First-principles data

- TaNbCN (Pmm2), (010) in-plane biaxial strain of -1.2%: PET-OMat-S (machine-learned potential) (remark: without LO-TO splitting) top optical phonon 642 cm⁻¹
- Ta6CN2 (P312): PBEsol lattice constant a 5.295 Å, lattice constant c 4.900 Å, density 15.71 g/cm³, mean distance to the nearest neighbour 2.149 Å
- Zr2CN (Fd-3m): PBEsol density of states within about 0.4 eV of the Fermi level 0.251 states/eV per atom, energy relative to the R-3m order 0.043 meV/atom
- CuS (cupric sulfide) (P42/mmc), under 20 GPa: LDA volume 14 Å³ per atom [lab value: CuS (P63/mmc) at ambient pressure: volume = 17.01 Å³/atom (diffraction)]
- Mg5ZnO6 (Cmmm), under 4 GPa: PBEsol+D3(BJ) volume 9 Å³ per atom
- BaPbGe2O6 (P4/mmm): HSE03 calculated smallest direct gap 1.591 eV
- CuAu-ordered Ga0.5Al0.5As (P-4m2): PBE+D3 calculated band gap 0.9 eV
- NbNiSi4 (F222), at 2 GPa: PBE lattice constant a 4.591 Å, lattice constant b 8.028 Å, lattice constant c 8.928 Å, density 5.328 g/cm³, mean distance to the nearest neighbour 2.591 Å, shortest distance from Si to its first shell of neighbours 2.584 Å
- SnGeO2 (P4/nmm): rev-vdW-DF2 lattice constant a 3.730 Å, lattice constant c 9.223 Å, density 5.781 g/cm³, mean distance to the nearest neighbour 2.165 Å, shortest distance from O to its first shell of neighbours 2.111 Å, longest distance from O to its first shell of neighbours 2.218 Å
- NaLiTi4O6 (P-3m1): PBE lattice constant a 3.034 Å, lattice constant c 15.09 Å, density 4.382 g/cm³, mean distance to the nearest neighbour 2.127 Å
- stannite copper zinc tin selenide: PBE+D3(BJ) volume 23 Å³ per atom [lab value: volume = 22.93 Å³/atom (diffraction)]
- LiAgFeF4 (Pc): r2SCAN largest spin moment on one atom 3.690 μB
- PbWSe4 (P2/m): rev-vdW-DF2 mean distance from the Pb site to its 6 nearest neighbours 2.964 Å
- GeBi2Te4, sheet, uniaxial Δa/a0 = +1%, with a the shortest lattice vector: PBEsol (remark: doubtful) electron affinity 4.4 eV
- ordered Ba0.25Sr0.75F2 (Pm-3m): LDA mean electron mass 0.51 electron masses
- FeCo3 (Pmm2), -3% biaxial strain in the (010) plane: PBE volume 11 Å³ per atom
- FeCoSb2O8 (Imm2): PBE+U largest spin moment on one atom 4.290 μB
- Cs2SnClI5 (I4mm): PET-OMat-S (machine-learned potential) energy of formation -1.2 eV per atom
- RuCo2Cu (Imm2), -4.5% [010] uniaxial strain, lateral dimensions fixed: PBEsol net moment 0.6 μB per atom
- BiSbTe3, sheet, strained +0.8% along both in-plane axes: PBEsol calculated band gap 0.7 eV
- LaOH (Fddd): PBE calculated band gap 2.3 eV
- MgYAuPb (F-43m): SevenNet-0 (machine-learned potential) volume 24 Å³ per atom
- ilmenite-type MnNiO3, [1-100] axis strained uniaxially by +1.5%: PW91 (remark: not the ground state; doubtful) mean electron mass 2.30 electron masses
- MgZn3O4 (I-42m), -1.5% biaxial strain in the (001) plane: PBEsol calculated smallest direct gap 1.177 eV [lab value: Mg0.25Zn0.75O (alloy, wurtzite, P63mc): band gap = 3.8 eV (film, 300 K, optical absorption)]
- Al3P2As (Imm2), on the lattice of Ga3P2As: PBE (remark: doubtful) mean electron mass 0.32 electron masses
- Sr3Hf2SnO9 (P4/mmm), +3.6% shear deformation between [110] and [001]: PBE mean electron mass 0.42 electron masses
- BaTiPCl (R3m), using the BaHfPCl cell parameters: PW91 mean Fermi velocity 1.167 10⁵ m/s
- HfNbCr2Al2C2 (P3m1): AM05 density of states within about 0.2 eV of the Fermi level 0.495 states/eV per atom
- ordered Sn0.25Si0.75 (Imm2): HSE06@PBE calculated band gap 0.7 eV
- Mo2Mn2Ni4P3 (Pmmn): PBE lattice constant a 3.604 Å, lattice constant b 12.85 Å, lattice constant c 5.693 Å
- ordered Hg0.5Zn0.5Cl2, sheet, uniaxial ΔL/L0 = +1.5% along the in-plane direction orthogonal to a shortest lattice vector: PBE transverse strain in the plane -1.829 %
- BiSbSe3 (R3m), under 4 GPa: r2SCAN calculated band gap 0.2 eV